Calculated properties

[LAK] HfZr₃Ti₂N₆ (P-3m1, #164): DOS within ~0.4 eV of EF = 0.330 states/eV per atom
[MACE-MPA-0 (machine-learned potential)] SrTl (Pm-3m, #221), +2.4% (001) biaxial strain: frequency of the lowest Γ-point optical mode (negative values denote imaginary frequencies) = 76.35 cm^-1
[MACE-MPA-0 (machine-learned potential)] CrVHfN₃ (I4mm, #107): bulk modulus = 216 GPa
[GW (G₀W₀@PBE)] Sn₂CO₆ (C2, #5): computed Eg^dir = 3.835 eV
[PET-OMat-S (machine-learned potential)] Pt₃PdFe₃ (R3, #146): G_Hill = 59.38 GPa, polycrystalline Young's modulus (Hill) = 160.4 GPa, elastic constant C11 = 282.5 GPa, elastic constant C12 = 135.9 GPa, elastic constant C13 = 124.7 GPa, elastic constant C33 = 280.1 GPa
[PET-OMat-S (machine-learned potential)] AuCoSn2 (R3): E_f = -0.09 eV per atom
[MS2] Ta3Ge2Si4 (Fmm2): DOS within ~0.2 eV of EF = 0.265 states/eV per atom
[r2SCAN] Li2MnN2 (P-3m1), -0.75% uniaxial strain along [1-100]: frequency of the lowest Γ-point optical mode (negative values denote imaginary frequencies) = 326.3 cm^-1
[LDA] TaMoS₃Se (P3m1, #156), -1% axial strain in the [1-100] direction: DOS within ~0.2 eV of EF = 0.442 states/eV per atom, strain energy = 1.120 meV atom⁻¹, uniaxial normal stress (compression negative) = -1.898 GPa
[PBE] YTiZr₂ (P3m1, #156), -1% (0001) biaxial strain: DOS within ~0.4 eV of EF = 1.303 states/eV per atom, strain energy = 1.885 meV atom⁻¹, ⟨σ∥⟩ (tension positive) = -1.330 GPa
[LDA] Ti2Nb2CN3 (Pmmm), +2% biaxial strain in the (100) plane (remark: doubtful: the k-mesh, or the interpolation on it, may be too coarse): DOS within ~0.2 eV of EF = 0.405 states/eV per atom
[GFN1-xTB (tight binding)] Ga₄SiO₈ (C2/m, #12) (remark: doubtful: it relaxed to a cell whose proportions differ from the given one's by over 8%): cell volume per atom = 11.9 Å³ per atom
[r2SCAN] Ag₂CO₃ (silver carbonate) (C2/m, #12): unit-cell parameter a = 9.177 angstrom, cell length b = 5.174 angstrom, c lattice constant = 6.850 angstrom, volumetric mass density = 5.978 g/cc, average nearest-neighbour interatomic distance = 1.698 angstrom, ∠(a, c) of the conventional cell = 109.6 °; vs observed: Ag2CO3 (P21/m): density = 6.08 g/cm³ (298 K)
[vdW-DF] HfSnS₂Se₂ (Pm, #6), +0.8% (100) biaxial strain: cell volume per atom = 27.8 Å³ per atom
[PBE+U] GdNiO3 (Pnma): magnetic moment per atom = 1.60 μB per atom; vs observed: saturation moment per atom = 1.5 μB (powder, in a saturating field, 2 K, magnetization to 14 T)
[PBEsol] Si₂GeO₆ (C222, #21), at 10 GPa: computed Eg^dir = 4.847 eV
[mBJ] Mg₂CdZn₂O₅ (R3m, #160): hole effective mass mh* harmonically averaged over directions = 1.463 m_0
[PBE] SrPbRu₂O₆ (I-42m, #121), +1% (001) biaxial strain: (001) out-of-plane strain = -0.881 %
[PBE+U] Cs₄SrCo₃F₁₂ (P1, #1): unit-cell parameter a = 6.441 angstrom, cell length b = 6.441 angstrom, c lattice constant = 11.09 angstrom
[PBE+D3] LiInO2 (I41/amd), -3.6% biaxial strain in the (001) plane (remark: without LO-TO splitting): highest-frequency Γ mode without LO–TO splitting = 632 cm^-1
[PET-MAD-S 1.6 (machine-learned potential)] V₂CSi (R-3m, #166): frequency of the lowest Γ-point optical mode (negative values denote imaginary frequencies) = 169.2 cm^-1
[PBE] PtCoNiPdSi₈ (R3m, #160): DOS within ~0.4 eV of EF = 0.237 states/eV per atom
[PBE+D3(BJ)] W4Se7Te (P3m1), -3% biaxial strain in the (0001) plane: (0001) out-of-plane strain = 1.230 %
[LDA] Cu₂GaAlO₄ (P-3m1, #164), -0.5% axial strain in the [11-20] direction: average electron effective mass = 0.55 m_0
[PBEsol] In₂GaAsSb₂ (Pmn2₁, #31), +2.4% axial strain in the [100] direction: unit-cell parameter a = 4.522 angstrom, cell length b = 13.26 angstrom, c lattice constant = 6.140 angstrom, volumetric mass density = 5.573 g/cc, average nearest-neighbour interatomic distance = 2.619 angstrom, smallest first-neighbour distance of arsenic = 2.459 angstrom
[Stillinger-Weber (force field)] CdHgTe₂ (P-4m2, #115), +2% (100) biaxial strain, out-of-plane dimension fixed: strain energy = 7.979 meV atom⁻¹, ⟨σ∥⟩ (tension positive) = 1.824 GPa
[rev-vdW-DF2] CrVSe₂Te₂ (P-6m2, #187), +1.5% (0001) biaxial strain: magnetic moment per atom = 0.48 μB per atom
[SevenNet-0 (machine-learned potential)] Ti₄TeO₃ (P-6m2, #187): G_Hill = 26.50 GPa, polycrystalline Young's modulus (Hill) = 75.42 GPa, elastic constant C11 = 183.7 GPa, elastic constant C12 = 159.6 GPa, elastic constant C13 = 135.0 GPa, elastic constant C33 = 245.2 GPa
[PBEsol] AgInPBr (I2₁2₁2₁, #24): distance from P to its farthest first-shell neighbor = 2.470 angstrom
[PBEsol] Pb10S9Se (C2/m), +4.5% uniaxial strain along [001], other dimensions held (remark: doubtful: the gap is so narrow that the bands may be crossed or inverted): computed Eg^dir = 0.282 eV
[r2SCAN] TaTiNb₂Cu₄ (P4mm, #99): unit-cell parameter a = 3.189 angstrom, c lattice constant = 11.68 angstrom, volumetric mass density = 9.350 g/cc, average nearest-neighbour interatomic distance = 2.621 angstrom, smallest first-neighbour distance of copper = 2.567 angstrom, distance from Cu to its farthest first-shell neighbor = 2.707 angstrom
[PBEsol] GaAlN₂ (P3m1, #156), +2% axial strain in the [0001] direction: hole effective mass mh* harmonically averaged over directions = 0.588 m_0, strain energy = 4.503 meV atom⁻¹, uniaxial normal stress (compression negative) = 6.809 GPa